r2SCAN meta-GGA predicts that YAl2 [Fd-3m] has a theoretical density of 3.923 g cm⁻³, a mean distance to the closest neighbouring atom of 2.935 Å, a unit cell dimension a of 7.850 Å and an average distance from the Y site to its 16 nearest neighbors of 3.291 Å. Experimentally, YAl2 (Fd-3m) has a density of 3.933 g/cm³ (X-ray density) and a = 7.863 Å (powder XRD).